Simulation summary

Compound	Space group	Case	Method	Compression modulus [GPa]	experiment
GaAlB3N5	#160	-	HSEsol	293	-
Ga3Al2BN6	#156	-	GGA-PBEsol	207	-
ordered Ta0.5Nb0.5B2	#47	(1+1) SL	GGA-PBEsol	311	-
La2Zn2Sn	#71	-	GGA-PBEsol	62	-
Mg2Zn5S7	#160	-	GGA-PBEsol	71	-
KNa2Sb	#225	-	LDA	24	-
Ti2AuC	#160	-	GGA-PBEsol	172	-
BeZnS2	#115	-	PET-OMat-S (machine-learned potential)	80	-
Zr2CO	#51	-	SevenNet-0 (machine-learned potential)	163	-
K4Na2AsP	P-6m2	-	GGA-PBEsol	18	-
YFe2Si2	#139	-	r²SCAN	149	-
Sc2TeS	P63/mmc	-	GGA-PBEsol	90	-
ordered CdSe0.8Te0.2	#12	-	PET-OMAD-S (machine-learned potential)	62	-
InP	#136	-	r²SCAN	63	InP (cubic, F-43m): bulk modulus 71 GPa
Nb6PdRh	#200	-	GGA-PBEsol	212	-
Ta2NbRh	#123	-	PET-OMat-S (machine-learned potential)	206	-
ordered MoGe0.2Si0.8	#123	-	PET-MAD-S 1.6 (machine-learned potential)	200	-
Ca2CuPt3	#166	-	GGA-PBEsol	132	-
Ba3CaTe4	Cmmm	-	GGA-PBEsol	34	-
V4GaGeC2	#187	-	HSE12	209	-
Ti3SnC	#221	-	PET-OMat-S (machine-learned potential)	145	-
ordered TiGe0.5Si0.5	#38	-	PET-OMat-S (machine-learned potential)	99	-
Ti4In3	#191	-	GGA-PBEsol	108	-
LaPt2Al2	#123	-	MACE-MPA-0 (machine-learned potential)	114	-
KN3	R-3m	-	PET-OMAD-S (machine-learned potential)	17	KN3 (I4/mcm): bulk modulus 18.6 GPa (powder, X-ray equation of state)
In4B2N4AsP	#8	-	GGA-PBEsol	131	-
CsSnH	#40	-	GGA-PBEsol	13	-
SrCaAuSb	#216	-	MACE-MPA-0 (machine-learned potential)	38	-
Zn2HgO3	#166	-	SevenNet-0 (machine-learned potential)	120	-
Hf2Al	#189	-	SOGGA	116	-
NaAsS2	R-3m	-	vdW-DF-cx	49	-
SrAuSn2Si	#107	-	HSE06	66	-